DFT results

1. SiGeO4 (space group P1): DFT-PBEsol length of lattice vector a 4.984 angstrom, b lattice parameter 7.187 angstrom
2. SiGe (space group Imm2, #44): DFT-PBE length of lattice vector a 3.971 angstrom, b lattice parameter 3.974 angstrom, unit cell dimension c 28.01 angstrom
3. HZO (space group P-4m2, #115), substitutional Bi impurity at the Zr site, substitution level 1/4: DFT-PBE length of lattice vector a 3.641 angstrom, unit cell dimension c 5.318 angstrom, mean dopant–neighbour distance over the 4 closest atoms 2.223 angstrom, per-atom volume change ΔV/V0 3.182 %
4. AgCu (space group P4/nmm, #129): DFT-r2SCAN length of lattice vector a 2.820 angstrom, unit cell dimension c 7.242 angstrom, mass density 9.882 g/cm^3, mean NN distance 2.586 angstrom, separation of the closest pair of atoms 2.473 angstrom [observed: AgCu (amorphous): density = 9.75 g/cm³ (metallic glass)]
5. molybdenum mononitride (space group P6₃/mmc, #194), substitutional Nb impurity at the Mo site (site 1 of 2), substitution level 1/16: DFT (LDA) length of lattice vector a 2.822 angstrom, unit cell dimension c 11.25 angstrom, mean dopant–neighbour distance over the 6 closest atoms 2.137 angstrom, per-atom volume change ΔV/V0 0.489 %
6. In₂GeSiO₇ (space group Cm, #8), substitutional Sn impurity at the Ge site, substitution level 1/4: DFT-PBEsol length of lattice vector a 6.550 angstrom, b lattice parameter 8.811 angstrom, unit cell dimension c 4.911 angstrom, mean dopant–neighbour distance over the 4 closest atoms 1.948 angstrom, per-atom volume change ΔV/V0 1.435 %
7. nickel monosilicide, (001) film, thickness ≈ 8 Å: DFT-PBEsol length of lattice vector a 3.355 angstrom, b lattice parameter 5.113 angstrom, mean NN distance 2.251 angstrom, out-of-plane distance between the outermost atoms 6.749 angstrom
8. Li2CuW2O8 (space group P-1): DFT-PBE length of lattice vector a 5.095 angstrom, b lattice parameter 5.471 angstrom, unit cell dimension c 5.981 angstrom, mass density 6.495 g/cm^3, mean NN distance 1.879 angstrom, mean bond length at the W site for 5-fold coordination 1.899 angstrom [observed: a = 4.962, b = 5.492, c = 5.884 Å (powder XRD, on the paper's own axes)]